Simulation summary

MACE-MPA-0 (machine-learned potential) predicts that CuFe$_2$Hf$_3$ (space group No. 123) has a cell volume per atom of 16.0 Å³/atom.
PET-OMat-S (machine-learned potential) gives Pd$_3$Ni$_3$Ta$_2$Mg$_4$ (space group No. 123) a bulk modulus of 110 GPa.
LDA (VWN) gives Ni$_2$TaAl (space group No. 123) (remark: doubtful) an average v$_F$ of 4.585 10⁵ m/s.
r2SCAN+D3(BJ) predicts that C$_5$H$_5$Cl$_3$Ti (space group No. 11) (P = 0.5 GPa) (remark: doubtful) has an electron effective mass m* of 4.25 m_0.
HSE06 hybrid DFT predicts that Sc$_2$TeS (space group No. 123) has a cell volume per atom of 21.6 Å³/atom.
optB88-vdW predicts that Cs2PtI6 (space group Fm-3m) (remark: doubtful: the gap is so narrow that the bands may be crossed or inverted) has a calculated band gap of 0.07 eV. In experiments on it, the optical gap is 1.3 eV (powder, UV-vis-NIR with integrating sphere).
DFT-LDA gives UO$_2$Cl$_2$ (space group No. 166) a cell volume per atom of 18.1 Å³/atom. Experiment gives UO2Cl2 (Pnma) a volume of 20.99 Å³/atom (diffraction).
rev-vdW-DF2 predicts that the uranium nickel phosphide UNi2P2 (space group I4/mmm) (remark: doubtful: the average over energy may be far from the value at the Fermi level itself, and can even change the other way) has a density of states N(E) averaged over approximately E$_F$ ± 0.2 eV of 1.272 states/eV per atom.
PET-OMat-S (machine-learned potential) predicts that CuCo (space group No. 38) has a cell volume per atom of 11.3 Å³/atom.
r2SCAN meta-GGA gives CdMoNbC (space group No. 164) a mass per unit volume of 8.563 g/cm^3, a ⟨d$_{NN}$⟩ of 2.356 angstrom, a unit-cell parameter a of 3.125 angstrom, a cell length c of 14.37 angstrom and an average of the 12 shortest interatomic distances from the Cd site of 3.082 angstrom.
MACE-MPA-0 (machine-learned potential) gives antiperovskite SnCa$_3$O a formation energy of -1.69 eV/atom.
r2SCAN meta-GGA predicts that GaTi$_2$C MAX phase (space group No. 194) (+3% biaxial strain in (11$\bar{2}$0), no Poisson relaxation) has a density of states N(E) averaged over approximately E$_F$ ± 0.2 eV of 0.327 states/eV per atom, an energy difference ΔE with respect to the unstrained lattice of 25.95 meV atom⁻¹ and an average of the two in-plane principal stresses (tension taken as positive) of 9.663 GPa.